DFT results

Crystal; Space group; System; Method; Remark; Result; experiment
Pd-Au-Pb compound PdAuPb4; P4/nbm; -; DFT-r2SCAN; -; "mass density 12.50 g/cc; energy relative to the most stable decomposition products 6 meV per atom; cohesive energy of the solid 3.27 eV/atom; electronic DOS g(EF) 0.42 per eV per atom"; -
Ti-Nb-Mo compound Ti2Nb3Mo4; P-3m1; -; DFT-r2SCAN; -; "mass density 8.51 g/cc; energy relative to the most stable decomposition products 22 meV per atom; cohesive energy of the solid 5.78 eV/atom; electronic DOS g(EF) 1.05 per eV per atom"; -
orthorhombic perovskite LaGaO3; -; (1 0 1) surface plane; DFT-r2SCAN; perhaps lowered by a distortion; surface energy per unit area 1.4 J/m²; -
chalcopyrite ZnGeSb2; -; (1 1 1) surface plane; r2SCAN+rVV10; may be polar; surface energy per unit area 0.8 J/m²; -
barium iron tungsten oxide (Ba3Fe2WO9); P63mc; -; r2SCAN+U; -; heat of formation -2.6 eV/atom; -
Cu2ZnSiTe2Se2; C2; -; DFT-HSE06; -; average volume per atom 24 Å^3/atom; -
zinc hafnium oxide (ZnHfO3); R-3; -; PBE0; -; average volume per atom 12 Å^3/atom; -
BaCa2MgSi2O8; P-3; -; DFT-HSE06; -; average volume per atom 12 Å^3/atom; volume 12.38 Å³/atom (diffraction)
hexagonal Ta2N; P-31m; -; DFT-r2SCAN; -; heat of formation -1.0 eV/atom; formation enthalpy -270.7 kJ/mol (298.15 K, combustion bomb calorimetry)
Ca-Cu-Sn compound CaCu2Sn2; C2/m; -; G₀W₀@r2SCAN; -; "G0W0 electron lifetime at 2 eV 14.7 fs; hot-electron inelastic mean free path at 2 eV calculated with G0W0 8.0 nm; hot-electron inelastic mean free path at 5 eV calculated with G0W0 1.2 nm; inelastic lifetime τ of 2 eV holes in the G0W0 approximation 8.3 fs; hole λ_inel (2 eV, G₀W₀) 3.6 nm"; -
niobium nickel silicide (Nb2NiSi2); P4/mbm; (3 1 0) surface plane, ISPIN = 1; DFT-r2SCAN; -; electron work function 4.4 eV; -
scandium gallium oxide (Sc3GaO6); R-3; -; Boltzmann equation in the hybrid HSE06; -; "ratio of coherences' conductivity κC to total lattice thermal conductivity at room temperature (Boltzmann equation, HSE06) 7.00 %; ratio of maximum to minimum directional lattice thermal conductivity at room temperature from the Boltzmann transport equation with HSE06 1.08; lattice thermal conductivity along the least conductive direction at room temperature (BTE, HSE06) 11.68 W/(m·K); mean relative phonon linewidth at room temperature (BTE, HSE06) 1.60 %; orientation-averaged phonon thermal conductivity at room temperature calculated with the HSE06 hybrid functional 12.3 W/(m·K)"; -
In4As3Te; I-42m; (1 0 0) surface plane; r2SCAN+rVV10; -; surface energy per unit area 0.4 J/m²; -
lanthanum palladium copper silicide (LaPdCuSi2); I-4m2; -; r2SCAN, from the optical spectrum; -; plasma frequency of the Drude term 5.39 eV; -
ordered ZnSn0.5Si0.5P2; I-4; -; DFT-r2SCAN; -; r2SCAN electronic dielectric constant 9.91; -
ordered TiGe1.5Si0.5; C2221; (0 0 1) surface plane; DFT-r2SCAN; -; surface energy per unit area 1.7 J/m²; -
Cd3Se2S; Cmc21; -; DFT-r2SCAN; -; "hydrostatic piezoelectric coefficient dh 0.3 pC/N; minimum principal converse piezoelectric coefficient d with the field along the polar axis -3.9 pC/N; maximum shear piezoelectric coefficient 11.32 pC/N; maximum thickness-shear electromechanical coupling coefficient k² 2.9 %"; -
niobium vanadium oxide (Nb4VO12); P1; -; r2SCAN+U, with HSE06's ε∞; -; static relative permittivity 37; -
Zr-Zn compound Zr2Zn; I4/mmm; (0 0 1) surface plane; DFT-r2SCAN; -; electron work function 4.0 eV; -
Y2BC2; I4/mmm; (1 0 5) surface plane; DFT-PBEsol; -; surface energy per unit area 1.8 J/m²; -
B2 ScAl; Pm-3m; -; phonons alone in r2SCAN, at 300 K; -; "r2SCAN electron mean free path at room temperature, including any spin-orbit correction 13.7 nm; ρph(300 K) 14.64 uOhm cm"; -
terbium tin sulfide (Tb2SnS5); Pbam; -; DFT-r2SCAN; -; average volume per atom 21 Å^3/atom; volume 20.64 Å³/atom (293 K, diffraction)
CaGeSe2; P4/mmm; -; r2SCAN+rVV10; -; "mass density 4.68 g/cc; cohesive energy of the solid 4.14 eV/atom"; -
ordered CdSnAs0.5P1.5; C2; temperature: 300; DFT-PBEsol; -; "largest eigenvalue of the κl tensor at room temperature (Peierls–Boltzmann equation, DFT-PBEsol) 12.60 W/(m·K); directionally averaged isotopically pure lattice thermal conductivity κ_lat at room temperature from the Boltzmann transport equation with the PBEsol functional 12.23 W/(m·K); four-phonon scattering fraction for heat-carrying phonons at room temperature (BTE, PBEsol) 20.4 %; PBEsol BTE phonon MFP at 50% thermal conductivity accumulation at room temperature 344.1 nm; lattice thermal conductivity along the a axis at room temperature from the Boltzmann transport equation with the PBEsol functional 12.05 W/(m·K); lattice thermal conductivity along the b axis at room temperature from the Boltzmann transport equation with PBEsol 11.19 W/(m·K)"; -
titanium selenide (TiSe5); Cmcm; -; r2SCAN+D4; -; "visible light transmittance of a film 10 nm thick 38 %; width of the hyperbolic energy window 0.00 eV; chroma 9; L* value 73; a* value 3; CIELAB yellow-blue coordinate b* 8"; -
BeGeP2; I-42d; temperature: 300, mass of: Be, mass: 27.0; Boltzmann equation in r2SCAN, with Be's mass set to 27; -; "relative coherence contribution to the lattice thermal conductivity at room temperature (BTE, r2SCAN, one element's mass changed) 1.00 %; relative weight of four-phonon processes in the scattering of heat-conducting phonons at room temperature after changing the mass of one atomic species (r2SCAN Boltzmann transport) 5.0 %; Λ50 at room temperature (phonon BTE, r2SCAN, mass of one element changed) 320.8 nm; a-axis lattice thermal conductivity κ_lat at room temperature with mass substitution on one element (r2SCAN, phonon BTE) 48.27 W/(m·K); b-axis lattice thermal conductivity at room temperature (BTE, r2SCAN) with the atomic mass of one element changed 48.27 W/(m·K); lattice thermal conductivity along the c axis at room temperature (BTE, r2SCAN, one element's mass modified) 52.19 W/(m·K)"; -
CaAu2O4; I41/a; bands: hse06, direction: fastest, kelvin: 300, field: 300, length: 50, mass: 1.0; ensemble Monte Carlo (on r2SCAN's valleys corrected by HSE06, with an input set by hand); with an input chosen by hand; "drift velocity of electrons in an electric field of 300 kV/cm 0.44 10⁷ cm/s; average electron energy at 300 kV/cm 0.058 eV; average electron velocity over the first 50 nm at 300 kV/cm 0.431 10⁷ cm/s; electron mobility parallel to the electric field (Monte Carlo) 21 cm²/(V s)"; -
strontium copper nitride (Sr2CuN2); I4/mmm; -; DFT-r2SCAN; the magnetic order is undecided; net magnetic moment μ 0.0 Bohr magnetons per atom; -
zirconium niobium boride (ZrNbB3); Cmcm; -; DFT-r2SCAN; -; compression modulus 257 GPa; -
zirconium tin carbide (Zr5Sn2C3); R-3m; (01-12) surface plane; DFT-r2SCAN; -; electron work function 3.7 eV; -
Nb-Ni compound NbNi4; I4/m; -; DFT-r2SCAN; -; net magnetic moment μ 0.0 Bohr magnetons per atom; -
Er-Cd compound ErCd4; Imma; (0 1 1) surface plane; DFT-r2SCAN; -; surface energy per unit area 0.8 J/m²; -